With HSE06, we obtain for VPt in Cmmm a lowest ω_opt(Γ) (< 0 if imaginary) of -32.78 cm^-1. Calculations on tetragonal Rb2PoI6 in I4/m with PBEsol yield a lowest ω_opt(Γ) (< 0 if imaginary) of 18.96 cm^-1, a ⟨ε_∞⟩ of 5.574 and a long-wavelength index of refraction (isotropic average) of 2.361. With r2SCAN, we obtain for hexagonal PbTe in P6_3/mmc (uniaxial [11-20] strain of +1.6%) a lowest ω_opt(Γ) (< 0 if imaginary) of -28.59 cm^-1. Calculations on orthorhombic Pb3O4 in Pbam (+1.5% (100) biaxial strain, out-of-plane dimension fixed) with r2SCAN yield a lowest ω_opt(Γ) (< 0 if imaginary) of 30.53 cm^-1, a ⟨ε_∞⟩ of 5.818 and a long-wavelength index of refraction (isotropic average) of 2.412. Experiment gives unstrained Pb3O4 (P42/mbc) a refractive index of 2.42 (at 671 nm, mineralogical index in lithium light). With r2SCAN, we obtain for orthorhombic MoPt in Pmma (strained +2.4% in shear between [010] and [001]) a lowest ω_opt(Γ) (< 0 if imaginary) of 94.03 cm^-1. With r2SCAN, we obtain for monoclinic SrBiBS4 in C2/m (ε_biax = +2.4% in the (100) plane) a lowest ω_opt(Γ) (< 0 if imaginary) of -33.04 cm^-1, a ⟨ε_∞⟩ of 5.896 and a long-wavelength index of refraction (isotropic average) of 2.428. Calculations on HfTa2Nb2 in C2/m (on the lattice of TiTa2Nb2) with PBEsol yield a lowest ω_opt(Γ) (< 0 if imaginary) of 66.55 cm^-1. With HSE06, we obtain for triclinic Li2Ca2BrCl5 in P1 a lowest ω_opt(Γ) (< 0 if imaginary) of 47.20 cm^-1.